First-principles data

Task: estimate the r2SCAN result for NbPt (Pmma) (+0.8% uniaxial strain along [001]).
Answer: volume 16.3 Å³ per atom

Q: What does MACE-MPA-0 (machine-learned potential) give for InAlWO6 (P-31c)?
A: The elastic constant C44 is 64.45 GPa, the Poisson's ratio (Hill average) is 0.294, the longitudinal speed of sound in a polycrystal is 6.181 km/s, the transverse speed of sound in a polycrystal is 3.341 km/s and the elastic Debye temperature is 492.6 K.

Task: estimate the r2SCAN+D3(BJ)-ATM result for In4GaP4As (I-4m2) (remark: doubtful).
Answer: mean electronic relative permittivity 10.14 and long-wavelength refractive index (mean over directions) 3.185

Q: What does PBEsol give for Zr6Si2P (P-62m) (on the lattice of Zr6Al2P)?
A: The resistivity from phonons at 300 K (in the basal plane) is 74.29 μΩ cm, the resistivity from phonons at 300 K (along c) is 16.06 μΩ cm, the electron-phonon coupling constant λ is 0.180 and the electrons' mean free path at 300 K is 10.22 nm.

Task: estimate the r2SCAN result for Sc2MnIr2Sn (P-3m1).
Answer: formation energy -0.72 eV per atom

Task: estimate the r2SCAN result for Cs2VMnF6 (Fm-3m).
Answer: lowest optical phonon at the zone centre (negative if imaginary) 85.74 cm⁻¹

Task: estimate the HSEsol+SOC result for Pt3Cu (P63/mmc).
Answer: density of states within about 0.2 eV of the Fermi level 0.587 states/eV per atom

Q: What does r2SCAN+SOC give for Zr2AgCu (P4mm)?
A: The density of states within about 0.2 eV of the Fermi level is 0.556 states/eV per atom and the mean Fermi velocity is 4.927 10⁵ m/s.

Task: estimate the HSE03+SOC result for Ti6WMoC4 (R3m).
Answer: volume 12.7 Å³ per atom

In the lab, KZnAs (P63/mmc) shows a volume of 26.43 Å³/atom (diffraction).
Q: What does LDA give for KZnAs (P-6m2)?
A: The volume is 25.0 Å³ per atom.

Q: What does rev-vdW-DF2 give for K5H3F2 (C2/m)?
A: The formation energy is -1.22 eV per atom.

Q: What does PBEsol give for CaCu2SiAs (I4mm) (on the lattice of CaPd2SiAs)?
A: The resistivity times mean free path, ρλ (along c) is 19.56 10⁻¹⁶ Ω m².

Task: estimate the r2SCAN result for GeSi4C (Cm).
Answer: density of states within about 0.2 eV of the Fermi level 0.048 states/eV per atom

Task: estimate the r2SCAN result for Ta3Tl (P4/mmm).
Answer: lowest optical phonon at the zone centre (negative if imaginary) 106.6 cm⁻¹

Q: What does PBEsol give for MgHg2ZnTe4 (R3m)?
A: The bulk modulus is 42 GPa.

Q: What does TASK give for Sn3Se2Te (C2/c)?
A: The calculated band gap is 0.22 eV.